Simulation summary

According to GGA-PBEsol, Ni2SSe [P-6m2, #187] has a mean atomic volume of 13.8 Å³/atom.

At the GGA-PBEsol level, CoRuAl2 [P4/mmm, #123] shows a mean atomic volume of 12.3 Å³/atom.

At the PET-OMAD-S (machine-learned potential) level, TiSi2O6 [C2, #5] shows a mean atomic volume of 14.9 Å³/atom.

At the PET-MAD-S 1.6 (machine-learned potential) level, Si4GeSn3 [Cm, #8] ([100] axis strained uniaxially by +1%) shows a mean atomic volume of 25.8 Å³/atom.

As measured, Sb (Pm-3m) has a volume of 31.55 Å³/atom (diffraction). According to PET-MAD-S 1.6 (machine-learned potential), Sb [Pm-3m] has a mean atomic volume of 29.3 Å³/atom.

At the PET-OMat-S (machine-learned potential) level, MnFePdNi5 [P4/mmm, #123] (-2.25% isotropic strain within the (001) plane) shows a mean atomic volume of 11.5 Å³/atom.

At the GGA-PBEsol level, CdSiN2 [R3m, #160] (-1% isotropic strain within the (0001) plane) shows a mean atomic volume of 12.0 Å³/atom.

At the MACE-MPA-0 (machine-learned potential) level, HfV2TiSi4 [R3m, #160] shows a mean atomic volume of 15.1 Å³/atom.

In the lab, GaP (F-43m) at ambient pressure shows a volume of 20.24 Å³/atom (diffraction). According to DFT-LDA, GaP [I4mm] (at 1.5 GPa) has a mean atomic volume of 17.3 Å³/atom.

According to r²SCAN, Ti3Ta5C4 [P3m1, #156] (-2% isotropic strain within the (0001) plane) has a mean atomic volume of 13.1 Å³/atom.

At the GGA-PBE level, GaY2H9 [P-3m1, #164] shows a mean atomic volume of 15.8 Å³/atom.

According to GGA-PBEsol, Nb2ZrGeO8 [Pmm2, #25] has a mean atomic volume of 10.6 Å³/atom.